According to LDA, ZrNbMo2Si4 in Pmmm has a density of states within about 0.2 eV of the Fermi level of 0.580 states/eV per atom. According to Stillinger-Weber (force field), ordered ZnSe₀.₅Te₀.₅ in P3m1 has a shear modulus (Hill average) of 32.75 GPa, a Young's modulus (Hill average) of 86.23 GPa, an elastic constant C11 of 132.6 GPa, an elastic constant C12 of 63.38 GPa, an elastic constant C13 of 49.18 GPa and an elastic constant C33 of 118.8 GPa. At the PBE0@PBE level, gamma-TeO₂ in P2₁2₁2₁ (+2% biaxial strain parallel to (100), zero out-of-plane strain) shows a computed smallest direct gap of 5.083 eV. When unstrained TeO2 (alpha-TeO2 (paratellurite), P41212) is measured, the smallest direct gap is 3.79 eV (powder, diffuse reflectance spectroscopy). At the PET-MAD-S 1.6 (machine-learned potential) level, wurtzite InN shows a volume of 15.5 Å³ per atom. In the lab, it shows a volume of 15.39 Å³/atom (diffraction).